Simulation summary

DFT (r2SCAN) predicts that InGa3P3As in P3m1 has a volume of 22 Å3/atom.

hybrid DFT (HSE06) predicts that Ga$_2$InBP$_4$ in No. 160 (under biaxial strain of +0.5% in the (0001) plane) has a calculated energy gap of 0.8 eV.

SevenNet-l3i5 (machine-learned potential) predicts that MgAu$_2$Hf in No. 123 has a ΔE$_f$ of -0.6 eV per atom.

DFT-PBEsol gives Al$_3$B$_2$As$_5$ in No. 160 (under biaxial strain of +1.2% in the (10$\bar{1}$0) plane) a lowest q = 0 optical phonon frequency ν$_{opt}$ (minus sign if imaginary) of 50.68 cm^-1.

DFT (LDA) predicts that HfScLuC$_2$ in No. 44 has a calculated energy gap of 0.0 eV.

DFT (r2SCAN) predicts that LiAuAl2S4 in I-4 has a volumetric mass density of 3.957 g cm⁻³, a ⟨d$_{NN}$⟩ of 2.313 angstrom, a unit-cell edge length a of 5.583 angstrom, a cell length c of 10.39 angstrom and a mean bond length between the Au site and its 4 nearest neighbours of 2.519 angstrom.

HSE06+D3(BJ) predicts that Ti$_2$GeAsTe$_2$ in No. 115 has a calculated energy gap of 0.0 eV.

PET-MAD-S 1.6 (machine-learned potential) gives InZr$_3$B in No. 221 a lowest q = 0 optical phonon frequency ν$_{opt}$ (minus sign if imaginary) of 115.7 cm^-1.

PET-OMat-S (machine-learned potential) predicts that Pd$_3$NiCo$_4$Si$_4$ in No. 121 has a lowest q = 0 optical phonon frequency ν$_{opt}$ (minus sign if imaginary) of -53.04 cm^-1.

DFT-PBEsol predicts that Ga3BN4 in Cm has a volume of 10 Å3/atom.

DFT (r2SCAN) gives Cd$_3$HgSTe$_3$ in No. 156 a ΔE$_f$ of -0.5 eV per atom.

DD-RSH-CAM gives AlHgSI in No. 156 a calculated E$_g$^dir of 2.019 eV.

DFT (r2SCAN) predicts that Ga$_4$NP$_2$As in No. 8 (under biaxial strain of +2.4% in the (001) plane) has a strain energy of 11.49 meV per atom and a direction-averaged in-plane stress σ$_{ip}$ (positive for tension) of 4.094 GPa.

DFT (LDA) gives 1T-Gd$_2$CCl$_2$ in No. 164 a net spin moment of 2.8 μB/atom.

DFT-PBEsol gives CsYSnCl6 in P312 (-2.25% biaxial strain in the (0001) plane) (remark: without LO-TO splitting) a highest-frequency Γ mode without LO–TO splitting of 256 cm^-1.

RPA@r²SCAN gives VCr7 in Pm-3 a ΔE$_{mix}$ vs. Pm$\bar{3}$n Cr and Pm$\bar{3}$n V of 3.123 meV per atom.

hybrid DFT (HSE06) gives La3Y3Zn3AlTl2 in Imm2 a volume of 27 Å3/atom.

DFT (LDA) gives Al$_3$InSe$_4$ in No. 186 (at 3 gigapascals) a volume of 23 Å3/atom.

DD-PBE0 predicts that calcium gallium sulfide in No. 66 has a calculated energy gap of 4.1 eV. As measured, CaGa2S4 (orthorhombic, Fddd) has a band gap of 4.2 eV.

DFT-PBEsol gives AlCu in No. 123 a volume of 13 Å3/atom. Experiment gives AlCu (C2/m) a volume of 14.03 Å³/atom (diffraction).

HISS predicts that W$_2$Ti in No. 227 has a calculated energy gap of 0.0 eV.

DFT (LDA) gives magnesium telluride in No. 166 a lowest q = 0 optical phonon frequency ν$_{opt}$ (minus sign if imaginary) of 64.26 cm^-1.

vdW-DF3-opt2 predicts that GaYSc$_2$N$_4$ in No. 12 has a volume of 12 Å3/atom.

DFT (r2SCAN) gives HfZn$_2$O$_4$ in No. 74 a ΔE$_f$ of -2.5 eV per atom.

DFT (r2SCAN) gives HgK$_2$SiSe$_4$ in No. 121 (uniaxial strain ∥ [001]: +2.4%) an average transverse strain of -0.422 %.

rMS-RPBEl predicts that Al$_2$Ru$_2$La in No. 139 has a density of states N(E) averaged over approximately E$_F$ ± 0.2 eV of 0.532 states/eV per atom.

DFT (LDA) gives Pt2InGa in P4/mmm (remark: doubtful: it includes the strain energy of another functional's geometry) a ΔE$_f$ of -0.5 eV per atom.

hybrid DFT (HSE06) predicts that Hf3V3C5N in P4/mmm (remark: doubtful) has a volume of 11 Å3/atom.

hybrid DFT (HSE06) gives RbSrSbCl6 in P312 (on the lattice of RbCaSbCl6) a ⟨d$_{NN}$⟩ of 2.747 angstrom and a mean bond length between the Sr site and its 6 nearest neighbours of 2.860 angstrom.

DFT-PBEsol predicts that Cs2SrMnI6 in Fm-3m has a conduction-band effective mass of 1.59 m0.

hybrid DFT (HSE06) predicts that Mg$_4$SSe$_3$ in No. 8 has a calculated energy gap of 3.7 eV.

r²SCAN0 predicts that SrBa$_3$Te$_2$Br$_4$ in No. 6 has a calculated energy gap of 4.4 eV.